At the LDA level, rhombohedral MoSi4C5 (space group R3m) shows a calculated band gap of 0.0 eV.
At the BLYP level, monoclinic NiPd5C2 (space group C2) shows a density of states within about 0.2 eV of the Fermi level of 0.450 states/eV per atom.
At the RPA@r²SCAN level, cubic ScAgNiGa (space group F-43m) shows an energy of formation of -0.4 eV/atom.
According to r2SCAN, TaPt2S4Te2 (space group C2/m) has a mean distance from the Ta site to its 6 nearest neighbours of 2.683 Å.
At the r2SCAN level, rhombohedral Si5CSn4 (space group R3m) shows an energy of formation of 0.4 eV/atom.
At the PBEsol level, tetragonal YAu5Al2 (space group I4/mmm) shows a density of states within about 0.2 eV of the Fermi level of 0.400 states/eV per atom.
At the r²SCAN+D3(BJ) level, trigonal V3Te4Se2 (space group P3m1) shows an energy of formation of -0.5 eV/atom.
At the BLYP level, RuPt (space group Pmma) shows a density of states within about 0.2 eV of the Fermi level of 1.612 states/eV per atom and a mean Fermi velocity of 2.926 10⁵ m/s.
According to TM, tetragonal LiPt4PdSb (space group P4/mmm) has a density of states within about 0.2 eV of the Fermi level of 0.593 states/eV per atom.
At the r2SCAN level, wurtzite InN (+1.5% biaxial strain in the (0001) plane) shows an energy relative to the unstrained cell of 5.288 meV/atom and a mean in-plane stress, positive in tension of 3.728 GPa.
According to PBEsol, monoclinic CoCrRhSe4 (space group Cm) has an energy of formation of -0.4 eV/atom.
At the r2SCAN level, orthorhombic Ti5Ru6 (space group Immm) (-1% biaxial strain in the (100) plane) shows a volume of 15 Å³/atom.
According to LDA, CO2 phase I has a volume of 12 Å³/atom. Measurements on it find a volume of 14.82 Å³/atom (150 K, diffraction).
At the PBEsol level, rhombohedral Ti3CoS6 (space group R-3) shows a density of states within about 0.4 eV of the Fermi level of 0.466 states/eV per atom.
At the SevenNet-l3i5 (machine-learned potential) level, hexagonal Cu7Au (space group P-6m2) shows a shear modulus (Hill average) of 31.98 GPa, a Young's modulus (Hill average) of 89.76 GPa, an elastic constant C11 of 196.4 GPa, an elastic constant C12 of 147.6 GPa, an elastic constant C13 of 120.5 GPa and an elastic constant C33 of 225.2 GPa.
According to r2SCAN, monoclinic Pt4MgGa5 (space group Cm) has a density of states within about 0.2 eV of the Fermi level of 0.242 states/eV per atom.
At the PBEsol level, tetragonal TiCoPtAl (space group I-4m2) shows a volume of 13 Å³/atom.
At the PET-OMAD-S+D3(BJ) (machine-learned potential) level, LaInHgS3 (space group Cmcm) (-0.5% uniaxial strain along [100]) shows a volume of 25 Å³/atom.
According to rev-vdW-DF2, rhombohedral P4Se3 (space group R-3m) has a volume of 20 Å³/atom.
According to PBEsol, NaCuSe (space group Cmme) has a median energy of the optical transitions of 4.598 eV.
According to PBEsol, TiCuPd (space group P6/mmm) has a density of states within about 0.4 eV of the Fermi level of 1.031 states/eV per atom.
According to SCAN, orthorhombic TiWNiSi3 (space group Amm2) has a calculated band gap of 0.0 eV.
At the SevenNet-0 (machine-learned potential) level, monoclinic Ba2Ag2ZrSe4S (space group Cm) shows a volume of 27 Å³/atom.
According to HSE06, tetragonal Pt4Cd3Al (space group I4/mmm) (remark: without LO-TO splitting) has a top optical phonon of 247 cm-1.